Within r2SCAN+D3(BJ), Pt2S3Se3Ti (No. 156) ((0001) in-plane biaxial strain of -4.5%) is found to have a density of states within about 0.2 eV of the Fermi energy of 0.085 states/eV per atom, a strain energy E_s of 47.90 meV per atom and a mean in-plane normal stress in the tension-positive convention of -8.403 GPa.
Within r²SCAN, wurtzite-stannite Cu2S4SiZn ((001) in-plane biaxial strain of -0.75%) is found to have a length of lattice vector a of 7.257 Å, a unit cell dimension b of 6.362 Å, a lattice constant c of 6.142 Å, a density ρ of 4.085 g/cm³, an average nearest-neighbor distance of 2.194 Å and a shortest bond length from Cu to its first coordination sphere of 2.266 Å. In experiments on Cu2S4SiZn (Pmn21), a = 7.437, b = 6.4, c = 6.139 Å (single crystal, 296 K, single-crystal X-ray diffraction, on the paper's own axes). In experiments on unstrained Cu2S4SiZn (orthorhombic, Pmn21), the density is 3.94 g/cm³.
alpha-Cl2Mg (No. 166) was studied in optPBE-vdW, where its V/N equals 22.9 Å³/atom. In experiments on it, the volume is 21.88 Å³/atom (diffraction).
Within LDA, LiPZn (No. 216) (under an applied pressure of 6 GPa) is found to have a V/N of 13.6 Å³/atom. In experiments on LiPZn (F-43m) at ambient pressure, the volume is 16.08 Å³/atom (diffraction).
Ca3AsIBr2 (P4/mmm) was studied in r²SCAN, where its density ρ equals 3.648 g/cm³, its average nearest-neighbor distance equals 2.959 Å, its length of lattice vector a equals 6.103 Å, its lattice constant c equals 5.888 Å and its ⟨d⟩ from the I site to its 4 NNs equals 3.052 Å.
Within GGA-PBEsol, TiNiSb (F-43m) is found to have a room-temperature resistivity of 51.6 μΩ·cm.
Within SCC-DFTB (tight binding), 2H-Si (under +1.5% shear between [1-100] and [0001]) is found to have a strain energy E_s of 0.763 meV per atom and a shear stress component of 0.801 GPa.
Al3GaNb2 (No. 166) (under an applied pressure of 6 GPa) was studied in GGA-PBEsol, where its theoretical band gap equals 0.00 eV.
Within GGA-PBEsol, Au3Cs3P2 (No. 166) is found to have a theoretical minimum direct energy gap of 1.230 eV.
stannite-type Cu2S4SnZn (+2.25% uniaxial strain parallel to [100]) was studied in GGA-PBEsol, where its strain energy E_s equals 1.560 meV per atom and its axial stress under uniaxial loading (tensile positive) equals 1.183 GPa.
Al2CuNiPt2Ti2 (No. 115) was studied in GGA-PBEsol, where its length of lattice vector a equals 4.291 Å, its lattice constant c equals 6.054 Å, its density ρ equals 9.863 g/cm³, its average nearest-neighbor distance equals 2.617 Å, its shortest bond length from Ti to its first coordination sphere equals 2.608 Å and its maximum first-shell bond length around titanium equals 2.644 Å.
Within r²SCAN, Mg3Se5Zn2 (No. 119) (+2% uniaxial strain parallel to [110]) is found to have a mean lateral strain ε_lat of -0.768 %.